Calculated properties

- chalcopyrite silver indium ditelluride: r2SCAN volume 34.1 Å3/atom; vs experimental value: volume = 33.02 Å³/atom (diffraction)